CCl4 (space group I-42m) by rVV10 → volume 23.8 A^3/atom
Hf3Zr3FeSb2 (space group P-62m) by r2SCAN+rVV10 → volume 20.7 A^3/atom
Ba2SbTaO6 (space group R-3), at 6 GPa by rev-vdW-DF2 → volume 15.1 A^3/atom
orthorhombic Sc2Al6AsP3 (space group Amm2, #38) by GGA-PBEsol (remark: doubtful: it relaxed to a cell whose proportions differ from the given one's by over 8%) → volume 17.2 A^3/atom
rhombohedral Rh (space group R-3m, #166), at 1.5 GPa by GFN1-xTB (tight binding) → volume 14.2 A^3/atom [expt.: Rh (Fm-3m) at ambient pressure: volume = 13.75 Å³/atom (diffraction)]
tetragonal Ba2OSe (space group P4/nmm, #129) by HSE → volume 29.5 A^3/atom
monoclinic ordered MnSi0.5Ge0.5 (space group P2_1, #4), +1.6% biaxial strain in the (001) plane by r²SCAN (remark: doubtful) → volume 12.9 A^3/atom
cubic Cr2Ir intermetallic (space group Fd-3m, #227), -0.5% biaxial strain in the (001) plane by r²SCAN → volume 12.1 A^3/atom
orthorhombic Zr2BAs (space group Cmcm, #63) by HSE → volume 16.7 A^3/atom
triclinic C6H12CuN2O8 (space group P-1, #2) by HSE06+D3(BJ) → volume 9.1 A^3/atom [expt.: volume = 9.14 Å³/atom (100 K, diffraction)]
hexagonal indium aluminum carbide (InAl2C) (space group P6_3/mmc, #194) by GGA-PBEsol → volume 14.7 A^3/atom
InBPAs (space group R3m) by WC → volume 18.1 A^3/atom
tetragonal CoAg2 intermetallic (space group I4/mmm, #139) by GGA-PBEsol → volume 14.7 A^3/atom
tetragonal TiCo8 intermetallic (space group I4/mmm, #139), -0.8% uniaxial strain along [001] by GGA-PBEsol → volume 10.7 A^3/atom
tetragonal cesium cadmium zinc fluoride (Cs2CdZnF6) (space group P4/mmm, #123), P4/mmm order with 33% unlike pairs by MACE-MPA-0 (machine-learned potential) → volume 17.5 A^3/atom
tetragonal WPt4 intermetallic (space group I4/m, #87) by EAM (force field) → volume 15.7 A^3/atom
MgHf2B6 (space group P6/mmm) by GAM → volume 9.3 A^3/atom
trigonal TiTaFe4 intermetallic (space group P3m1, #156) by GGA-PBE → volume 12.8 A^3/atom
cubic MoPd12 intermetallic (space group Im-3, #204) by r2SCAN-L → volume 15.8 A^3/atom
monoclinic Mg2Mn2S3Se (space group Cm, #8), +1% uniaxial strain along [001] by GGA-PBEsol → volume 22.1 A^3/atom
Mn2Pb3Se3Te2 (space group R-3m) by GGA-PBEsol → volume 26.2 A^3/atom
Cu3Bi (space group I4/mmm) by r²SCAN → volume 15.7 A^3/atom
LaY2Co4Sn2 (space group C2/m) by SevenNet-l3i5 (machine-learned potential) → volume 20.0 A^3/atom
rhombohedral In2Al3AsSb4 (space group R3m, #160) by GGA-PBEsol → volume 30.0 A^3/atom